Computed values

GGA-PBEsol gives Ag3NaFr4S4 (C2/m) (under an applied pressure of 4 GPa) a theoretical smallest direct gap of 2.078 eV.

DFT-LDA gives rock-salt YN (+1.5% strain along the [001] axis, no transverse cell relaxation) an energy relative to the unstrained cell of 3.462 meV/atom and a uniaxial stress, positive in tension of 5.137 GPa.

GGA-PBEsol gives LiSrSeF (P4/nmm) a shear modulus (Hill average) of 31.22 GPa, a Young's modulus (Hill average) of 77.40 GPa, an elastic constant C11 of 105.0 GPa, an elastic constant C12 of 18.70 GPa and an elastic constant C13 of 33.48 GPa.

GGA-PBEsol gives Zn2AuEuGe (I4mm) a density of 9.548 g/cm³, a mean distance to the nearest neighbour of 2.663 Å, a lattice constant a of 4.175 Å, a lattice constant c of 11.02 Å and a mean distance from the Eu site to its 16 nearest neighbours of 3.335 Å.

AM05 predicts that MgRb2H4 (I4/mmm) (with the lattice vectors of Cs2MgH4) has a theoretical smallest direct gap of 3.300 eV.

r2SCAN+rVV10 gives In2PbCl2Br2 (C2/m) (+2.4% biaxial strain in the (001) plane) a longest distance from Pb to its first shell of neighbours of 3.007 Å and a strain normal to the (001) plane of -5.768 %.

r²SCAN predicts that CaPtPdGe2 (I-4m2) has a density of 8.586 g/cm³, a mean distance to the nearest neighbour of 2.661 Å, a lattice constant a of 4.320 Å, a lattice constant c of 10.09 Å and a mean distance from the Pt site to its 4 nearest neighbours of 2.500 Å.

PET-OMAD-S (machine-learned potential) gives MoNb4Si3C8 (P3m1) ((0001) plane strained biaxially by -1.6%) an energy relative to the unstrained cell of 6.414 meV/atom and a mean in-plane stress, positive in tension of -5.321 GPa.

WC gives MoPb3O6 (C2/m) ((001) plane strained biaxially by -1%) a theoretical band gap of 1.00 eV.

GGA-PBEsol gives MnTlFrF5 (Pmmm) (remark: doubtful) a hole mass (harmonic mean over directions) of 2.121 m_e.

r²SCAN predicts that CdHfN2 (I41/amd) has a density of 10.43 g/cm³, a mean distance to the nearest neighbour of 2.209 Å, a lattice constant a of 4.520 Å, a lattice constant c of 9.936 Å and a mean distance from the Cd site to its 4 nearest neighbours of 2.280 Å.

SevenNet-l3i5 (machine-learned potential) predicts that Rh7Ag (R-3m) has a shear modulus (Hill average) of 67.17 GPa, a Young's modulus (Hill average) of 182.2 GPa, an elastic constant C11 of 351.1 GPa, an elastic constant C12 of 168.4 GPa, an elastic constant C13 of 126.9 GPa and an elastic constant C33 of 354.6 GPa.

Stillinger-Weber (force field) gives Hg3Cd4S6Se (R3m) a bulk modulus of 63 GPa.

In experiments on TaBiBa2O6 (R-3), the band gap is 3.2 eV (film, 40 nm, optical absorption). HSE gives TaBiBa2O6 (C2/m) (+2% strain along the [100] axis, no transverse cell relaxation) a theoretical smallest direct gap of 3.619 eV.

r²SCAN predicts that Pb3Ga3Au4 (P3m1) has a density of states within about 0.2 eV of the Fermi level of 0.331 states/eV per atom.

rev-vdW-DF2 predicts that La2Te2S (R-3m) ((0001) plane strained biaxially by +1.5%) has a volume of 35.3 Å³/atom.